DFT results

formula & space group & case & method & result & measured \\
\hline
wurtzite indium bismuthide & - & - & MACE-MPA-0 (machine-learned potential) & average volume per atom 39 Å^3/atom & InBi (P4/nmm): volume = 29.88 Å³/atom (diffraction) \\
LiCd & Pm-3m & at 1 GPa & DFT (PBE) & DOS near EF (about ±0.2 eV) 0.328 states/eV per atom; mean Fermi velocity ⟨vF⟩ 11.28 10⁵ m/s; polycrystalline shear modulus in the Voigt-Reuss-Hill approximation 19.06 GPa; isotropic Young's modulus in the Voigt–Reuss–Hill (VRH) scheme 48.36 GPa; elastic stiffness coefficient c11 44.65 GPa; elastic stiffness coefficient c12 30.03 GPa & - \\
tetragonal CaO6SrZr2 & P4/mmm & - & PBE+U & calculated direct gap Eg,dir 3.375 eV & - \\
orthorhombic Hg2MgSTe2 & Imm2 & +1% uniaxial strain along [100] & DFT (PBEsol) & total energy per atom referenced to zero strain 0.392 meV atom⁻¹; uniaxial stress σ (positive in tension) 0.399 GPa & - \\